With vdW-DF2, we obtain for Zr3Si (zirconium silicide) (Pmmn) a volume per atom of 21.3 Å³/atom.
With HSE06+D3(BJ), we obtain for NbPt3Se6Te2 (P3m1) a density of electronic states g(E) within roughly 0.4 eV on either side of the Fermi level of 0.208 states/eV per atom.
Calculations on 2H-SrNiO3 (+1.5% uniaxial strain along [1-100]) with PBEsol yield a computed direct gap E_g,dir of 1.260 eV.
With AM05, we obtain for SbNO (Cc) (remark: doubtful: it relaxed to a cell whose proportions differ from the given one's by over 8%) an aggregate shear-wave velocity V_S of 1.504 km/s and a Debye temperature from elastic wave velocities of 184.6 K.
With r²SCAN+SOC, we obtain for A15 V3Pd (+2.4% shear strain between [110] and [001]) a density of electronic states g(E) within roughly 0.2 eV on either side of the Fermi level of 1.492 states/eV per atom, an E_strain of 1.676 meV per atom and a shearing stress (τ) of 1.680 GPa.
Calculations on the Fe-Co-Ni compound Fe5Co2Ni5 (C2/m) with PBEsol yield a lowest optical phonon frequency at Γ (imaginary shown as negative) of 152.7 cm-1.
Calculations on YOI (R-3m) with r²SCAN+D3(BJ) yield a c13 of 11.24 GPa, a c33 of 44.47 GPa, a c44 of 8.93 GPa and a Poisson's ratio ν_H in the Hill approximation of 0.270.
With PET-OMat-S (machine-learned potential), we obtain for Sr3AsClBr2 (P4/mmm) a c44 of 13.80 GPa, a Poisson's ratio ν_H in the Hill approximation of 0.237, a longitudinal acoustic velocity (polycrystalline average) of 3.939 km/s, an aggregate shear-wave velocity V_S of 2.314 km/s and a Debye temperature from elastic wave velocities of 234.1 K.
With r²SCAN-L, we obtain for HfNi3Si4 (hafnium nickel silicide) (Pm) (-4.5% biaxial strain in the (010) plane) a computed energy band gap of 0.00 eV.
Calculations on the Y-Ta-Mn compound YTa4Mn5 (P4/mmm) with PBEsol yield a magnetization M of 0.09 Bohr magnetons per atom.
With SG4, we obtain for Y3RuSn3Ge2 (yttrium ruthenium tin germanide) (P-62m) (+1.5% uniaxial strain along [1-100]) a computed energy band gap of 0.00 eV.
With M08-SO, we obtain for Ba2HgAs2 (barium mercury arsenide) (Cmc2_1) (-0.8% biaxial strain in the (001) plane) a computed direct gap E_g,dir of 1.761 eV.
Experiment gives unstrained CuGaSe2 (I-42d) a band gap of 1.69 eV (single crystal). With PBEsol, we obtain for chalcopyrite CuGaSe2 (+0.8% biaxial strain in the (110) plane) (remark: doubtful: the gap is so narrow that the bands may be crossed or inverted) a computed energy band gap of 0.07 eV.
Calculations on TiMnTe4 (P-3m1) with LDA yield a density of electronic states g(E) within roughly 0.2 eV on either side of the Fermi level of 0.610 states/eV per atom, a spin polarization near E_F of -32.68 %, a maximum atom-resolved spin moment of 2.336 Bohr magnetons, a MCA energy (positive for easy-axis anisotropy) of 0.272 meV per atom, a volumetric magnetocrystalline anisotropy K_mc (positive for easy axis, negative for easy plane) of 1.865 MJ/m³ and a μ_orb of the most magnetic element of 0.053 Bohr magnetons.
Calculations on Cu3Ag (P63/mmc) with MACE-MPA-0 (machine-learned potential) yield a lowest optical phonon frequency at Γ (imaginary shown as negative) of 67.46 cm-1.
Calculations on Ta (Pm-3n) with optB88-vdW yield a density of electronic states g(E) within roughly 0.2 eV on either side of the Fermi level of 1.055 states/eV per atom.
Calculations on the Mg-Ir-Cu compound Mg4IrCu3 (P4/mmm) with PBEsol yield a formation enthalpy of -0.12 eV atom⁻¹.
With PET-OMAD-S+D3(BJ) (machine-learned potential), we obtain for YInSe3 (yttrium indium selenide) (R3m) a bulk elastic modulus of 46 GPa.
When HfRh (Pm-3m) is measured, the volume is 16.80 Å³/atom (diffraction). With PET-OMAD-S (machine-learned potential), we obtain for the Hf-Rh compound HfRh (Pmma) (remark: doubtful: it relaxed to a cell whose proportions differ from the given one's by over 8%) a volume per atom of 16.9 Å³/atom.
With r²SCAN, we obtain for Pb5HgS6 (C2/m) (+1.6% biaxial strain in the (001) plane, other dimensions held) (remark: doubtful) a hole eff. mass (directional harmonic avg.) of 0.509 m0.
With r²SCAN, we obtain for PdGa5 (I4/mcm) (+6.75% shear strain between [110] and [001]) a mean distance to the closest neighbouring atom of 2.585 Å, a shortest bond length from Pd to its first coordination sphere of 2.483 Å and a largest Pd–ligand distance in the first coordination shell of 2.749 Å.
Calculations on Cs2RuCl2Br4 (I4/mmm) with SevenNet-0 (machine-learned potential) (remark: doubtful: it relaxed to a cell whose proportions differ from the given one's by over 8%) yield a c44 of 2.49 GPa, a Poisson's ratio ν_H in the Hill approximation of 0.384, a longitudinal acoustic velocity (polycrystalline average) of 1.685 km/s, an aggregate shear-wave velocity V_S of 0.731 km/s and a Debye temperature from elastic wave velocities of 74.51 K.
With LDA, we obtain for InB7P6As2 (P3m1) (-0.8% biaxial strain in the (0001) plane) a computed energy band gap of 0.00 eV.
Calculations on Au4SnSb (gold tin antimonide) (P4mm) with HSE06 yield a volume per atom of 20.8 Å³/atom.
Calculations on the Mg-Cd-Sc-Ga compound MgCd2Sc6Ga3 (C2/m) with r²SCAN+SOC yield a computed energy band gap of 0.00 eV.
With r²SCAN, we obtain for Ca2TaCo4Si3 (calcium tantalum cobalt silicide) (P-4m2) (on the lattice of Ca2TaIr4Si3) a c33 of 56.23 GPa, a c44 of 50.39 GPa, a Poisson's ratio ν_H in the Hill approximation of 0.200, a longitudinal acoustic velocity (polycrystalline average) of 4.514 km/s, an aggregate shear-wave velocity V_S of 2.764 km/s and a Debye temperature from elastic wave velocities of 349.9 K.
Calculations on Co2Cu5Al (R-3m) (-0.75% uniaxial strain along [0001]) with EAM (force field) yield a volume per atom of 12.1 Å³/atom.
Calculations on BaAu2VSe4 (barium gold vanadium selenide) (I222) (spins ferromagnetic) with r²SCAN yield a computed energy band gap of 0.00 eV.
Calculations on the Hf-Sn compound Hf2Sn (I4/mcm) with PBEsol (remark: doubtful) yield a density of electronic states g(E) within roughly 0.2 eV on either side of the Fermi level of 0.343 states/eV per atom.
With rVV10, we obtain for C8H6N2O2S4 (P-1) (at 1.5 GPa) a hole eff. mass (directional harmonic avg.) of 0.573 m0.
With SCAN, we obtain for Pb2CdSnS4 (lead cadmium tin sulfide) (Pmm2) a volume per atom of 24.5 Å³/atom.
Calculations on the Pt-Ni-Ti compound Pt2NiTi3 (R3m) with HSE06 yield a density of electronic states g(E) within roughly 0.2 eV on either side of the Fermi level of 0.632 states/eV per atom.